1T-tantalum disulfide
functional: vdW-DF-cx
volume: 18.7 A^3/atom
experiment: TaS2 (Fmm2): volume = 35.06 Å³/atom (diffraction)

orthorhombic SrCaO2 [#62], (102) surface
functional: r²SCAN
ionisation energy: 3.61 eV

orthorhombic Ba2PdGe3 [#69]
functional: r²SCAN
volumetric mass density: 6.10 g cm⁻³
formation energy with respect to competing phases: -10 meV atom⁻¹
crystal binding energy relative to isolated atoms: 4.04 eV/atom
N(E_F): 0.54 per eV per atom

MgZr4N5 [I4/m], interstitial Ga
functional: r²SCAN
remark: with one N atom pushed out of its site
change in cell volume induced by one extra gallium atom: 25.5 Å³

monoclinic CaV3O8 [#11]
functional: r²SCAN+U
maximum local magnetic moment: 0.64 μ_B
magnetization: 0.00 T
energy of the lowest non-ferromagnetic order relative to the ferromagnetic state: -20 meV per magnetic atom

monoclinic InAlTe3 [#9], (130) surface
functional: r²SCAN
remark: perhaps lowered by a distortion
specific surface energy: 0.40 J/m²

orthorhombic V3C [#63], (131) surface
functional: r²SCAN
vacuum work function: 3.84 eV

orthorhombic CdZn7In8Al8O32 [#42]
functional: r²SCANh
magnetization M: 0.00 Bohr magnetons per atom

orthorhombic Ba4AlSi3 [#25], (001) surface
functional: r²SCAN
specific surface energy: 0.28 J/m²

orthorhombic W11MoO36 [#47]
functional: r²SCAN+rVV10
volumetric mass density: 6.27 g cm⁻³
formation energy with respect to competing phases: 65 meV atom⁻¹
crystal binding energy relative to isolated atoms: 6.43 eV/atom

Ca2GeO4 [Pbam]
functional: r²SCAN+rVV10
volumetric mass density: 4.40 g cm⁻³
formation energy with respect to competing phases: 104 meV atom⁻¹
crystal binding energy relative to isolated atoms: 5.59 eV/atom
experiment: Ca2GeO4 (α): density = 3.62 g/cm³

double perovskite Ba2YBiO6 [#225]
functional: HSE
calculated minimum direct energy gap: 3.84 eV
calculated band gap including spin-orbit coupling: 3.88 eV

Hf2Ni3Al5 [Cmc21], (151) surface, no spin
functional: r²SCAN
specific surface energy: 2.09 J/m²

HgGa2Te2 [R-3m]
functional: r²SCAN with spin-orbit coupling
Rashba character of the spin texture around the conduction band minimum in r²SCAN: 0.00 %
valence-band-edge valley splitting calculated with r²SCAN: 0.000 meV

tetragonal Cu3Au4In [#139], (114) surface
functional: r²SCAN
vacuum work function: 4.79 eV

triclinic Sn2Te5 [#1]
functional: r²SCAN+rVV10
ΔE_f: -0.06 eV/atom

tetragonal ruthenium dioxide [#136], (110) surface
functional: RPA, on RPBE's structures
E_ads(H) from the RPA: -1.22 eV

orthorhombic gadolinium scandate [#62]
functional: r²SCAN, with HSE06's ε∞
highest Γ-point phonon frequency including LO–TO splitting: 697 cm-1

triclinic Cs2GeO2 [#2], (001) surface
functional: r²SCAN+rVV10
specific surface energy: 0.34 J/m²

hexagonal ZrNiIr [#194]
functional: r²SCAN
G: 71 GPa
Young's modulus: 193 GPa

orthorhombic HfSnO3 [#55]
functional: HSE
remark: without LO-TO splitting
ω_max(Γ): 802 cm-1

AgCuZnSiTe4 [I-4]
functional: r²SCAN+rVV10
ΔE_f: -0.18 eV/atom

cubic GdPd3 [#221], (111) surface
functional: r²SCAN
specific surface energy: 1.45 J/m²

cubic ZnMn2Se4 [#227]
functional: r²SCAN
G: 19 GPa
Young's modulus: 51 GPa

cubic antiperovskite La3AlN, (100) surface
functional: r²SCAN
specific surface energy: 0.87 J/m²

hexagonal Mg2RuGa [#194], (0001) surface, slab: large
functional: r²SCAN
r²SCAN ΔE_ads(Cl): -2.075 eV

monoclinic K3Al2As3 [#11]
functional: r²SCAN
volumetric mass density: 2.94 g cm⁻³
formation energy with respect to competing phases: -66 meV atom⁻¹
crystal binding energy relative to isolated atoms: 3.02 eV/atom

fergusonite holmium niobate, (010) surface
functional: HSE06, as a correction to r²SCAN+rVV10
remark: 4f levels left out
HSE06-calculated ionization energy (IE): 8.51 eV
electron affinity (EA) from the HSE06 hybrid functional: 3.29 eV

Cu3BS4 [I-42m]
functional: HSE
calculated E_gap: 0.00 eV

orthorhombic ZrSnTe4 [#36]
functional: HSE
calculated minimum direct energy gap: 0.56 eV
calculated band gap including spin-orbit coupling: 0.38 eV

hexagonal BaPd2Zn3 [#191]
functional: r²SCAN+rVV10
ΔE_f: -0.47 eV/atom

cubic LiAg2Al [#225]
functional: r²SCAN+rVV10, from the Fermi surface
average Drude plasma frequency: 8.62 eV